First-principles data

Bi2Fe4O9 in Pbam was studied in revPBE, where its average volume per atom equals 14 Å^3/atom. Experiment gives it a volume of 13.34 Å³/atom (diffraction). Ag3VO4 in C2/c (on the r2SCAN structure) was studied in HSE06, where its computed lowest direct bandgap equals 2.45 eV. tetragonal LaPd2As2 in I4/mmm, tetragonal was studied in HSEsol, where its formation energy from the elements equals -1.1 eV per atom. Within revTPSS, rhombohedral CsYTe3O8 in R-3, rhombohedral is found to have a formation energy from the elements of -1.7 eV per atom. beta-silver molybdate was studied in r2SCAN (remark: without LO-TO splitting), where its highest Γ-point phonon frequency equals 866 1/cm. Experiment gives it a highest zone-centre phonon of 872 cm⁻¹ (powder, 295 K, micro-Raman). Within r²SCAN0, rhombohedral manganese bismuth telluride (Bi2MnTe4) in R-3m, rhombohedral is found to have a computed electronic band gap of 2.1 eV. Experimentally, it has a band gap of 0.17 eV (single crystal, 30 K, infrared interband onset). orthorhombic potassium ferrite (KFeO2) in Pbca, orthorhombic was studied in revPBE+D3, where its computed lowest direct bandgap equals 1.77 eV. Within r²SCAN0, tetragonal tin(IV) fluoride (SnF4) in I4/mmm, tetragonal is found to have a unit cell dimension a of 4.042 angstrom and a cell parameter along the c axis of 7.825 angstrom. As measured, SnF4 (I4/mmm) has a = 4.048, c = 7.93 Å (SnF4 type). β-ferrous sulfate was studied in AM05, where its average volume per atom equals 12 Å^3/atom. Experimentally, it has a volume of 11.81 Å³/atom (293 K, diffraction). orthorhombic terbium manganite was studied in HSE06, where its top Γ-point phonon frequency ν_max with the long-range dipole-dipole (LO-TO) correction equals 731 1/cm. IrS2 in Pnma was studied in SCAN, where its unit cell dimension a equals 19.866 angstrom, its lattice constant b equals 3.567 angstrom and its cell parameter along the c axis equals 5.632 angstrom. In experiments on it, a = 19.791, b = 3.567, c = 5.624 Å (diffraction, on the paper's own axes). tetragonal Na3MoO4Cl in P4/nmm, tetragonal was studied in HSEsol, where its average volume per atom equals 16 Å^3/atom. In the lab, Na3MoO4Cl (P4/nmm) shows a volume of 16.66 Å³/atom (296 K, diffraction).